Calculations on tetragonal intermetallic ZrPtPd₂ (P4/mmm) with MACE-MPA-0 (machine-learned potential) yield a ΔH_f of -0.89 eV per atom.
Calculations on hexagonal Zr₂CAs (P6₃/mmc) with DFT-PBEsol yield a bulk resistivity at room temperature of 57.5 μΩ·cm.
With PBEsol+SOC, we obtain for trigonal strontium calcium sulfide (SrCa₂S₃) (P3̄m1) an effective mass of electrons of 0.42 mₑ.
As measured, unstrained WO3 (P21/c) has a smallest direct gap of 3.5 eV (direct optical gap, photoelectrochemical). With r²SCAN+rVV10, we obtain for monoclinic WO3 (P21/c) (-2% uniaxial strain along [100]) a theoretical lowest direct bandgap of 2.568 eV.
Calculations on tetragonal barium strontium bismuth fluoride (BaSrBiF) (P4/nmm) with DFT (r2SCAN) yield a unit-cell parameter a of 5.164 Å, a lattice constant c of 9.926 Å, a mass per unit volume of 5.683 g cm⁻³ and an average nearest-neighbour interatomic distance of 3.041 Å.
Calculations on Al4Ga (I4/m) (on the lattice of Al4Si) with TPSS yield a density of electronic states g(E) within roughly 0.2 eV on either side of the Fermi level of 0.369 states/eV per atom.
With DFT (LDA), we obtain for tetragonal scandium potassium telluride (ScKTe₂) (P4̄2₁m) a ΔH_f of -1.08 eV per atom.
Calculations on orthorhombic intermetallic TaNiCo₂Cu₂ (Imm2) with DFT (r2SCAN) yield a magnetic moment of 0.41 Bohr magnetons per atom.
Calculations on tetragonal intermetallic NiAu (P4/nmm) with PET-OMat-S (machine-learned potential) (remark: without LO-TO splitting) yield a maximum zone-center phonon frequency (no LO-TO splitting) of 232 cm⁻¹.
With DFT (r2SCAN), we obtain for CuAgCdSiS2Te2 (C2) a theoretical lowest direct bandgap of 0.657 eV.
In experiments on SnO2 (P42/mnm), the band gap is 3.6 eV (300 K, optical). With hybrid DFT (HSE06), we obtain for monoclinic tin oxide (SnO₂) (Cc) a theoretical band gap E_g of 4.02 eV.
Calculations on trigonal WMoSi₄C₆ (P3m1) with PBEsol+DMFT yield a theoretical band gap E_g of 0.00 eV.
Calculations on SrNb2O6 (C2/m) with DFT-PBEsol yield an effective mass of electrons of 1.09 mₑ.
With hybrid DFT (HSE06), we obtain for rhombohedral BaSrBiAsO₆ (R3) a min. optical phonon freq. at Γ (imag. as negative) of 46.78 cm⁻¹.
Calculations on tetragonal calcium yttrium tin nitride (CaY₂SnN) (P4/mmm) with rSCAN yield an atomic volume of 22.2 Å3/atom.
Calculations on MgSc2SnN4 (I-42m) with hybrid DFT (HSE06) yield a C13 of 122.7 GPa, a C33 of 179.6 GPa, a C44 of 78.94 GPa, a Poisson's ratio (Voigt–Reuss–Hill average) of 0.333, a polycrystalline longitudinal sound velocity of 7.076 km s⁻¹ and a transverse acoustic velocity v_T in polycrystalline form of 3.545 km s⁻¹.
With HSE03, we obtain for Ta2NbCo6Ga3 (Immm) a theoretical band gap E_g of 0.00 eV.
When SrSnO3 (Pnma) is measured, the volume is 13.07 Å³/atom (diffraction). Calculations on SrSnO3 (Cmcm) with MACE-MPA-0 (machine-learned potential) yield an atomic volume of 13.8 Å3/atom.
With hybrid DFT (HSE06), we obtain for MgCdHg2Se4 (Pm) an atomic volume of 28.6 Å3/atom.
With DFT (r2SCAN), we obtain for tetragonal potassium magnesium gallium oxide (KMg₂GaO₄) (I4̄2m) a ΔH_f of -2.32 eV per atom.
Calculations on trigonal intermetallic Pt₇Ni₂ (P3̄1m) with DFT-PBEsol yield an atomic volume of 14.2 Å3/atom.
Calculations on trigonal Al₃NPAs (P3m1) (+1% biaxial strain in the (11-20) plane, other dimensions held) with PET-OMAD-S (machine-learned potential) yield an energy difference ΔE with respect to the unstrained lattice of 2.502 meV atom⁻¹ and a ⟨σ_∥⟩ (tension positive) of 2.167 GPa.
Calculations on hexagonal scandium palladium silicide (ScPdSi) (P6̄m2) with vdW-DF yield an atomic volume of 17.5 Å3/atom.
Calculations on tetragonal lead tantalum oxide (PbTa₂O₆) (P4/mmm) with SOGGA yield an atomic volume of 13.8 Å3/atom.
Calculations on orthorhombic ordered Ga₀.₇₅Al₀.₂₅Sb (Amm2) (-1.2% uniaxial strain along [001]) with DFT-PBEsol yield a min. optical phonon freq. at Γ (imag. as negative) of 40.10 cm⁻¹.
Calculations on MgSc2Rh (P4mm) (at 6 GPa) with HISS yield a theoretical band gap E_g of 0.00 eV.
With OFR2, we obtain for trigonal intermetallic Y₃PdHg₂ (P3̄m1) a density of electronic states g(E) within roughly 0.2 eV on either side of the Fermi level of 0.523 states/eV per atom.
Calculations on rhombohedral aluminum telluride (AlTe) (R3̄m) with PBEsol on HSE06 bands+SOC yield a directionally averaged electron mobility at 300 K of 98.28 cm²/(V s), an in-plane (basal) electron mobility at 300 K of 80.17 cm²/(V s), a μ_e along c at 300 K of 134.5 cm²/(V s), a mean electron mobility in the plane of strain at 300 K of 80.17 cm²/(V s), an electron mobility perpendicular to the strained plane at 300 K of 134.5 cm²/(V s) and a directionally averaged hole mobility at 300 K of 198.9 cm²/(V s).
Calculations on monoclinic titanium telluride (TiTe₃) (P2₁/m) with HSE06+D3(BJ) yield a min. optical phonon freq. at Γ (imag. as negative) of 39.08 cm⁻¹.
Calculations on rhombohedral B₇P₂Bi₃Sb₂ (R3m) with SevenNet-l3i5 (machine-learned potential) yield a min. optical phonon freq. at Γ (imag. as negative) of 37.54 cm⁻¹.
With PET-OMat-S (machine-learned potential), we obtain for tetragonal intermetallic TiAgAl₂ (P4mm) an atomic volume of 16.6 Å3/atom.
Calculations on cubic intermetallic Pd₃Al (Pm3̄m) with DFT-PBEsol yield a min. optical phonon freq. at Γ (imag. as negative) of 129.0 cm⁻¹.